Computed values

r²SCAN gives tetragonal Zn4Ni2Y (I4/mmm) a phonon resistivity ρ_ph perpendicular to c at room temperature of 13.60 μΩ·cm, a c-axis electron-phonon resistivity at room temperature of 21.69 μΩ·cm, a λ_e-ph of 0.254 and an electron mean free path at room temperature of 8.957 nm.
PBEsol predicts that hexagonal Ba3Si5 (P-62m) (on the lattice of Sr3Si5) (remark: doubtful) has a phonon resistivity ρ_ph perpendicular to c at room temperature of 155.5 μΩ·cm, a c-axis electron-phonon resistivity at room temperature of 170.7 μΩ·cm, a λ_e-ph of 0.602 and an electron mean free path at room temperature of 2.825 nm.
r²SCAN predicts that rhombohedral InY2C (R-3m) has a phonon resistivity ρ_ph perpendicular to c at room temperature of 44.97 μΩ·cm, a c-axis electron-phonon resistivity at room temperature of 139.1 μΩ·cm, a λ_e-ph of 0.449 and an electron mean free path at room temperature of 4.358 nm.
PBEsol gives MgAl2Si2 (P-3m1) a phonon resistivity ρ_ph perpendicular to c at room temperature of 45.62 μΩ·cm, a c-axis electron-phonon resistivity at room temperature of 46.66 μΩ·cm, a λ_e-ph of 0.394 and an electron mean free path at room temperature of 8.293 nm.
r²SCAN gives CaHfGa (P4/nmm) a phonon resistivity ρ_ph perpendicular to c at room temperature of 44.26 μΩ·cm, a c-axis electron-phonon resistivity at room temperature of 220.2 μΩ·cm, a λ_e-ph of 0.435 and an electron mean free path at room temperature of 3.944 nm.
r²SCAN gives trigonal Ni2LaCaAs2 (P-3m1) a phonon resistivity ρ_ph perpendicular to c at room temperature of 13.18 μΩ·cm, a λ_e-ph of 0.207 and an electron mean free path at room temperature of 14.14 nm.
When YB2 (P6/mmm) is measured, the resistivity is 39 μΩ cm (single crystal, in the basal plane, 293 K) and the resistivity is 39 μΩ cm (300 K). PBEsol predicts that AlB2-type YB2 (P6/mmm) has a phonon resistivity ρ_ph perpendicular to c at room temperature of 11.94 μΩ·cm, a c-axis electron-phonon resistivity at room temperature of 14.42 μΩ·cm, a λ_e-ph of 0.375 and an electron mean free path at room temperature of 10.18 nm.
r²SCAN gives SrIrGe3 (I4mm) (on the lattice of SrNiGe3) a phonon resistivity ρ_ph perpendicular to c at room temperature of 27.07 μΩ·cm, a c-axis electron-phonon resistivity at room temperature of 18.15 μΩ·cm, a λ_e-ph of 0.378 and an electron mean free path at room temperature of 9.326 nm.
r²SCAN gives SrNiSn3 (I4mm) a phonon resistivity ρ_ph perpendicular to c at room temperature of 19.53 μΩ·cm, a c-axis electron-phonon resistivity at room temperature of 25.44 μΩ·cm, a λ_e-ph of 0.334 and an electron mean free path at room temperature of 10.02 nm.
r²SCAN gives tetragonal ZnNi5Se (P4/mmm) (remark: doubtful) a phonon resistivity ρ_ph perpendicular to c at room temperature of 37.38 μΩ·cm, a c-axis electron-phonon resistivity at room temperature of 31.80 μΩ·cm, a λ_e-ph of 0.117 and an electron mean free path at room temperature of 14.91 nm.
r²SCAN gives tetragonal Ga2Ag4La (I4/mmm) a phonon resistivity ρ_ph perpendicular to c at room temperature of 41.09 μΩ·cm, a c-axis electron-phonon resistivity at room temperature of 30.06 μΩ·cm, a λ_e-ph of 0.680 and an electron mean free path at room temperature of 4.599 nm.
r²SCAN predicts that trigonal Ru3Si2 (P-3m1) has a phonon resistivity ρ_ph perpendicular to c at room temperature of 25.45 μΩ·cm, a c-axis electron-phonon resistivity at room temperature of 35.19 μΩ·cm, a λ_e-ph of 0.922 and an electron mean free path at room temperature of 2.444 nm.
r²SCAN predicts that tetragonal AlSnMg6 (P4/mmm) (on the lattice of Mg6GaAl) has a phonon resistivity ρ_ph perpendicular to c at room temperature of 6.531 μΩ·cm, a c-axis electron-phonon resistivity at room temperature of 7.147 μΩ·cm, a λ_e-ph of 0.332 and an electron mean free path at room temperature of 16.45 nm.
r²SCAN gives trigonal PdTiB (P-3m1) a phonon resistivity ρ_ph perpendicular to c at room temperature of 5.493 μΩ·cm, a c-axis electron-phonon resistivity at room temperature of 57.66 μΩ·cm, a λ_e-ph of 0.200 and an electron mean free path at room temperature of 14.51 nm.
r²SCAN predicts that tetragonal In3AgRh2 (P4/mmm) has a phonon resistivity ρ_ph perpendicular to c at room temperature of 17.60 μΩ·cm, a c-axis electron-phonon resistivity at room temperature of 13.76 μΩ·cm, a λ_e-ph of 0.371 and an electron mean free path at room temperature of 10.47 nm.
r²SCAN gives ZrZn2Si (P4/mmm) a phonon resistivity ρ_ph perpendicular to c at room temperature of 8.932 μΩ·cm, a c-axis electron-phonon resistivity at room temperature of 12.95 μΩ·cm, a λ_e-ph of 0.283 and an electron mean free path at room temperature of 14.31 nm.